Experimentally, K2SiF6 (P63mc) has a volume of 14.16 Å³/atom (diffraction).
Q: What does DFT (r2SCAN) give for hexagonal K2SiF6 (space group P63mc)?
A: The volume is 13.8 Å³ per atom.

Task: estimate the r²SCAN+rVV10 result for rhombohedral La$_{2}$TeI$_{2}$ (space group R$\bar{3}$m).
Answer: volume 38.2 Å³ per atom

In experiments on CsTi2Cl7 (P2/c), the volume is 26.16 Å³/atom (diffraction).
Q: What does DFT-PBE give for monoclinic CsTi$_{2}$Cl$_{7}$ (space group P2/c)?
A: The volume is 28.5 Å³ per atom.

Task: estimate the r²SCANh result for tetragonal CdGaAlS$_{4}$ (space group I$\bar{4}$).
Answer: volume 22.8 Å³ per atom